Q: What does AM05 give for orthorhombic barium zinc oxide (BaZnO2) (space group Cmcm) (+2% isotropic strain within the (010) plane)?
A: The atomic volume is 15.7 Å³/atom.
Experimentally, unstrained BaZnO2 (P3121) has a volume of 17.00 Å³/atom (diffraction).

Q: What does SevenNet-0 (machine-learned potential) give for tetragonal KGeO3 (space group P4mm)?
A: The atomic volume is 14.8 Å³/atom.

Q: What does PET-OMat-S (machine-learned potential) give for orthorhombic SrAlGaS4 (space group I222)?
A: The atomic volume is 24.2 Å³/atom.

Task: estimate the vdW-DF3-opt1 result for tetragonal HfTe (space group I4_1md).
Answer: atomic volume 23.3 Å³/atom

Q: What does HSE12s give for MgAs2 (space group I4122)?
A: The atomic volume is 24.1 Å³/atom.

Q: What does HSEsol give for orthorhombic In2Ga3P2As3 (space group Imm2)?
A: The atomic volume is 23.3 Å³/atom.

Q: What does TM give for half-Heusler YPdSb (space group F-43m)?
A: The atomic volume is 23.2 Å³/atom.

Q: What does Hartree-Fock give for Ca4RuN4 (space group P-1)?
A: The atomic volume is 16.3 Å³/atom.

Q: What does HISS+SOC give for rhombohedral Mg3ZnS4 (space group R-3m)?
A: The atomic volume is 17.1 Å³/atom.

Task: estimate the MS-B86bl result for ScPo (space group P63/mmc) (remark: doubtful: it relaxed to a cell whose proportions differ from the given one's by over 8%).
Answer: atomic volume 28.0 Å³/atom
As measured, it has a volume of 26.50 Å³/atom (diffraction).

Q: What does optB88-vdW give for Ga3AlAs2Sb2 (space group Pmm2)?
A: The atomic volume is 26.7 Å³/atom.

Task: estimate the PET-OMAD-S+D3(BJ) (machine-learned potential) result for hexagonal Ga2TeSe (space group P-6m2) (+2.4% uniaxial deformation along [11-20]).
Answer: atomic volume 25.6 Å³/atom

Q: What does GGA-PBEsol give for orthorhombic Sr4AlGa3O10 (space group Fmm2)?
A: The atomic volume is 13.2 Å³/atom.

Q: What does PET-OMat-S (machine-learned potential) give for CaScLi2Ga2 (space group P-3m1) (+4.5% biaxial strain in the (0001) plane)?
A: The atomic volume is 22.4 Å³/atom.

Task: estimate the HISS result for cubic indium monobismuthide (InBi) (space group F-43m).
Answer: atomic volume 37.5 Å³/atom
In the lab, InBi (P4/nmm) shows a volume of 29.88 Å³/atom (diffraction).

Q: What does rVV10 give for monoclinic H2Pb2SOI2 (space group Cm)?
A: The atomic volume is 25.2 Å³/atom.

Task: estimate the rev-vdW-DF2 result for tetragonal yttrium disilicide (+1% isotropic strain within the (001) plane).
Answer: atomic volume 19.2 Å³/atom
In the lab, unstrained YSi2 (P6/mmm) shows a volume of 17.71 Å³/atom (diffraction).

Q: What does PET-OMAD-S (machine-learned potential) give for Ta2AsP3 (space group P1)?
A: The atomic volume is 16.1 Å³/atom.

Task: estimate the r²SCAN result for Tl2HgSiSe4 (space group I-42m).
Answer: atomic volume 27.7 Å³/atom

Task: estimate the r2SCAN+SOC result for K2Tl3InI6 (space group C2).
Answer: atomic volume 43.7 Å³/atom

Q: What does DFT-LDA give for trigonal Ir3Si2 (space group P-3m1)?
A: The atomic volume is 13.9 Å³/atom.

Q: What does LAK give for hexagonal ZrAgAl (space group P-6m2) (-0.75% uniaxial deformation along [0001])?
A: The atomic volume is 19.4 Å³/atom.

Q: What does r2SCAN+rVV10+SOC give for TaNbP2 (space group Pmm2) (-0.75% biaxial strain in the (010) plane)?
A: The atomic volume is 15.6 Å³/atom.

Q: What does GGA-PBEsol give for cubic aluminium antimonide (AlSb) (space group F-43m) (-3% uniaxial deformation along [111])?
A: The atomic volume is 28.9 Å³/atom.
As measured, unstrained AlSb (F-43m) has a volume of 28.86 Å³/atom (diffraction).

Task: estimate the r2SCAN+SOC result for hexagonal YRuZn (space group P-6m2).
Answer: atomic volume 19.1 Å³/atom

Q: What does optB88-vdW give for tetragonal Pt3RhCu2Al6 (space group I4mm) (+2% isotropic strain within the (001) plane)?
A: The atomic volume is 14.4 Å³/atom.

Task: estimate the r²SCAN result for monoclinic Sr2ZrTiO6 (space group Pm).
Answer: atomic volume 17.5 Å³/atom

Q: What does HSE give for orthorhombic AgScAu2Si2 (space group Amm2)?
A: The atomic volume is 17.5 Å³/atom.

Q: What does GGA-PBEsol give for ScGeO (space group P4/nmm)?
A: The atomic volume is 14.0 Å³/atom.

Task: estimate the GGA-PBEsol result for MgCdZnTeSe2 (space group Pm).
Answer: atomic volume 27.5 Å³/atom

Task: estimate the SevenNet-0 (machine-learned potential) result for rhombohedral CaB2HfO6 (space group R-3c).
Answer: atomic volume 11.6 Å³/atom

Q: What does PET-OMAD-S (machine-learned potential) give for tetragonal TiPtAl2 (space group P4/mmm)?
A: The atomic volume is 14.8 Å³/atom.